Calculated properties

crystal; space group; case; experiment; theory; volume per atom [Å³/atom]
NiFe2S6; Pnnm, No. 58; -; -; r2SCAN+rVV10; 14.0
KMn2AsS; I4mm, No. 107; -; -; r2SCAN+rVV10; 22.2
La3Re2N6; I4/mmm, No. 139; -; -; r2SCAN; 14.1
spinel CdCr2Se4; -; -; volume 22.12 Å³/atom (diffraction); PBE; 22.9
Ba2Tb2(CN2)5; Cmcm, No. 63; -; -; r2SCAN+rVV10; 18.6
Ti3CO2; Immm; -; -; PBE; 10.1
CdNiF5; C2/c, No. 15; -; -; HSE06; 13.2
BaMgAsH; Pmn2_1, No. 31; -; -; r2SCAN; 22.3
KLu2AuO4; P-3m1; -; -; r2SCAN+rVV10; 15.2
Ti2MoAl; P4/mmm; -; -; r2SCAN; 16.1
LiSrBi; Pnma, No. 62; -; -; PBE; 29.4
Li4Os2O7; P-1, No. 2; -; -; r2SCAN; 10.1
Ga2Al4O9; C2/m, No. 12; -; -; r2SCAN; 9.7
BaBiO2I; Cmcm; -; volume 24.69 Å³/atom (diffraction); HSE06; 25.6
KLaAlF7; P21/c; no spin; -; r2SCANh; 13.7
CsPrCdTe3; Cmcm, No. 63; -; volume 38.59 Å³/atom (293 K, diffraction); r2SCAN+rVV10; 38.7
Li2Ni3O6; C2/m, No. 12; -; -; r2SCAN; 9.0
ordered Hf0.5Zr0.5I3; P-62m, No. 189; -; -; r2SCAN+rVV10; 38.0
Sc2IBr2; C2/m, No. 12; -; -; HSEsol; 31.1
NaRuO3; Cmcm, No. 63; -; -; r2SCAN; 11.0
Cs2TiTe3; C2/m, No. 12; -; -; PBE; 48.8
Pb2PaO4Cl; P4/mmm, No. 123; -; -; r2SCAN+rVV10; 16.9
HgSe; R-3, No. 148; -; HgSe (F-43m): volume 28.15 Å³/atom (diffraction); r2SCAN+rVV10; 32.3
Cu2PdI4; I4/m; -; -; HSE06+D3; 28.2